Hf3ScC2S2 (P3m1, no. 156) by GGA-PBEsol => volume 14.5 Å³ per atom
C6H15N3O7 (P21, no. 4), under 3 GPa by r²SCAN+D3(BJ) => volume 7.4 Å³ per atom [expt.: C6H15N3O7 (P21) at ambient pressure: volume = 8.63 Å³/atom (98 K, diffraction)]
Ni2TiZrGe4 (P4mm, no. 99) by SevenNet-l3i5 (machine-learned potential) => volume 15.2 Å³ per atom
Al4OsLa (Pmma, no. 51), +2.4% (010) biaxial strain by GGA-PBEsol => volume 19.6 Å³ per atom
SnZnAsP (I212121, no. 24), +3.6% [100] uniaxial strain by PET-MAD-S 1.6+D3(BJ) (machine-learned potential) => volume 23.8 Å³ per atom
Ga3PtRu2 (P4/mmm, no. 123) by GGA-PBEsol => volume 13.8 Å³ per atom
Si5C2Sn3 (Cm, no. 8) by r²SCAN => volume 18.8 Å³ per atom
Cr2Rh3 (I4/mmm) by GGA-PBEsol => volume 13.2 Å³ per atom
Hf3Al2YC5N (P1, no. 1) by r²SCAN => volume 12.8 Å³ per atom
LaCoO3 (R-3c) by MS2 => volume 10.9 Å³ per atom [expt.: LaCoO3 (Pm-3m): volume = 11.15 Å³/atom (diffraction)]
Bi3SbV4O16 (P2, no. 3), -1.6% (100) biaxial strain by GGA-PBEsol => volume 12.8 Å³ per atom
CsTlSe (P4/nmm) by optB88-vdW => volume 38.7 Å³ per atom
NiZr2S4 (Cm, no. 8), -4.5% [010] uniaxial strain by GFN1-xTB (tight binding) (remark: doubtful: it relaxed to a cell whose proportions differ from the given one's by over 8%) => volume 20.1 Å³ per atom
NiCoVSi3 (R3m, no. 160), +2.25% [1-100] uniaxial strain by r²SCAN => volume 13.1 Å³ per atom
S (P21/c, no. 14), -3.6% [001] uniaxial strain by HSE06+D3 => volume 27.4 Å³ per atom [expt.: unstrained S (Fddd): volume = 25.52 Å³/atom (diffraction)]
Cu2In2Te3S (C2), +0.8% uniaxial strain along [001] by PET-OMat-S (machine-learned potential) => volume 28.6 Å³ per atom
ZnBeSiGeAs4 (C2, no. 5), atomic ordering with I-4 symmetry by GGA-PBEsol => volume 20.5 Å³ per atom
Al2Au2Ba (P4/nmm, no. 129), under 0.5 GPa by r²SCAN => volume 22.5 Å³ per atom
InAu3Ag2 (C2, no. 5) by optPBE-vdW => volume 18.9 Å³ per atom
Pb2BeSSe2 (I4mm) by PET-OMAD-S (machine-learned potential) => volume 23.5 Å³ per atom
Cu2CaSe2 (P-3m1, no. 164) by SevenNet-0 (machine-learned potential) => volume 19.9 Å³ per atom
CdAgPS4 (I-4, no. 82) by r²SCAN => volume 24.4 Å³ per atom
PtZnY2O6 (C2/m, no. 12) by GGA-PBEsol => volume 11.7 Å³ per atom
CuMo6Ti5 (Immm, no. 71) by HSE06 => volume 15.2 Å³ per atom
gamma-MoC (P-6m2, no. 187), -2% [1-100] uniaxial strain by SCAN => volume 10.2 Å³ per atom
MoVBa2O6 (Fm-3m, no. 225), under 10 GPa by PET-OMat-S (machine-learned potential) => volume 12.8 Å³ per atom
Fe2S3 (C2/m, no. 12) by HSE06 (remark: doubtful: the cell isn't fully relaxed) => volume 16.8 Å³ per atom
W3NbS3Se5 (P3m1, no. 156), -1% (0001) biaxial strain by GFN1-xTB (tight binding) (remark: doubtful: it relaxed to a cell whose proportions differ from the given one's by over 8%) => volume 17.5 Å³ per atom
GaCa2BaO4F (I4/mcm, no. 140) by GGA-PBEsol => volume 13.4 Å³ per atom
Cr3B4 (Immm, no. 71) by HISS+SOC => volume 7.6 Å³ per atom [expt.: volume = 8.20 Å³/atom (diffraction)]
AuRhBa4 (C2/m, no. 12) by LDA => volume 39.4 Å³ per atom
C2H6Hg (P21/c), at 1 GPa by PBEsol+D3(BJ) => volume 8.9 Å³ per atom